Task: estimate the r2SCAN result for Ti6Si3N2 in C2/m.
Answer: mean atomic volume 13.8 A^3/atom

Task: estimate the HSE06 result for the point defect Cl(S) in rhombohedral Ag3VSSe3 in R3m, no. 160 (1 out of 4).
Answer: theoretical max. energy gap near EF 0.793 eV, theoretical highest occupied to lowest unoccupied eigenvalue gap 0.657 eV, total spin magnetic moment of the cell 1 μ_B and maximum local spin moment 1.307 μ_B

Task: estimate the PBEsol+U result for BaCa2RuFe2O9 in P3m1 (remark: doubtful: it includes the strain energy of another functional's geometry).
Answer: formation energy referenced to the P-3m1 phases of Ba3RuFe2O9 and Ca3RuFe2O9 10.26 meV per atom

Task: estimate the HSE06 result for the point defect Si(Al) (site 2 of 2) in monoclinic ScAlN2 (scandium aluminum nitride) in P2/m, no. 10 (1 out of 6).
Answer: theoretical max. energy gap near EF 1.745 eV and theoretical highest occupied to lowest unoccupied eigenvalue gap 0.000 eV

Task: estimate the r2SCAN result for Ti substituting for Nb in Nb2Mo2C3 in C2/m (1 in 8).
Answer: substitutional energy -0.92 eV

Q: What does MACE-MPA-0+D3(BJ) (machine-learned potential) give for monoclinic Al3GaGe2O10 in Cm, no. 8?
A: The polycrystalline transverse sound velocity is 4.470 km/s and the Debye characteristic temperature from elastic data is 684.1 K.

Task: estimate the PET-OMAD-S (machine-learned potential) result for the neutral point defect V(Al) in orthorhombic Ti4Al3 intermetallic in Cmmm, no. 65 (Al-rich case, periodic cell with 28 atoms).
Answer: formation enthalpy 2.38 eV

Q: What does HSE06 give for orthorhombic BaS3 (barium trisulfide) in Aea2, no. 41?
A: The mean atomic volume is 28.8 A^3/atom.
In the lab, BaS3 (P21212) shows a volume of 24.16 Å³/atom (diffraction).

Q: What does N12-SX give for orthorhombic Ge3Si3C2 in Pmm2, no. 25?
A: The theoretical energy gap is 0.49 eV.

Task: estimate the PBEsol result for the neutral point defect V(F) in hexagonal AgF (silver fluoride) in P6_3/mmc, no. 194 (F-rich case, periodic cell with 36 atoms).
Answer: formation enthalpy 2.13 eV

Q: What does HSE06 give for monoclinic Nb3WS8 (niobium tungsten sulfide) in Cm, no. 8?
A: The DOS within ~0.4 eV of EF is 0.474 states/eV per atom.

Q: What does PBEsol give for a (11-20) slab of hexagonal TaWC2 (tantalum tungsten carbide) in P-6m2, no. 187 (4.4 Å slab)?
A: The DOS within ~0.2 eV of EF is 0.641 states/eV per atom.

Q: What does r2SCAN give for Ti2In3 in P4/m?
A: The DOS within ~0.2 eV of EF is 0.593 states/eV per atom.

Q: What does PET-OMAD-S (machine-learned potential) give for the neutral point defect V(Pt) (site 1 of 4) in monoclinic Sr3LaPt8 intermetallic in Cm, no. 8 (pure-element reservoirs, 36-atom supercell)?
A: The formation enthalpy is 2.06 eV.

Q: What does HISS give for a (110) slab of tetragonal RbAgC2 (rubidium silver carbide) in P4/mmm, no. 123 (9.5 Å slab)?
A: The electron affinity (EA) is 2.00 eV.

Task: estimate the HSE06 result for trigonal Mn2ZnO6 (manganese zinc oxide) in P-31m, no. 162.
Answer: magnetization M 0.44 μ_B/atom

Task: estimate the PBEsol result for LaInAl in Pnma.
Answer: K0 64 GPa

Q: What does r2SCAN give for a (110) slab of tetragonal V2Pt3Zn intermetallic in P4/mmm, no. 123 (5.8 Å slab)?
A: The average nearest-neighbor distance is 2.643 Å, the slab thickness d between the centres of the outermost atoms is 4.253 Å and the smallest interatomic separation is 2.600 Å.

Q: What does r2SCAN give for the point defect Ga(Al) in trigonal MnIr3Al2 intermetallic in P-3m1, no. 164 (1 out of 12)?
A: The substitutional energy is 1.10 eV.

Task: estimate the HSE06 result for a (10-10) slab of rhombohedral AgCrTe2 (silver chromium telluride) in R-3m, no. 166 (3.4 Å slab).
Answer: magnetization M 0.75 μ_B/atom

Q: What does r2SCAN give for a neutral Sn-on-Ag antisite in Pd9Ag2Sn in P4/mmm (24-atom cell)?
A: The average outward movement of the atoms coordinating the defect site is -0.005 Å and the largest atomic shift in the host crystal is 0.033 Å.

Q: What does r2SCAN give for the point defect Ru(Cu) in rhombohedral beta-CuCNS (1 out of 8) (remark: doubtful)?
A: The maximum local spin moment is 1.681 μ_B.

Task: estimate the optPBE-vdW result for a neutral Al-on-Ni antisite in Ru2CoNi2Al5 in P4/mmm (40-atom cell) (remark: doubtful).
Answer: total spin magnetic moment of the cell 1.753 μ_B

Q: What does r2SCAN give for a (100) slab of tetragonal CaPt2AlSi (calcium platinum aluminum silicide) in P4/nmm, no. 129 (16.5 Å slab)?
A: The vacuum work function is 3.87 eV.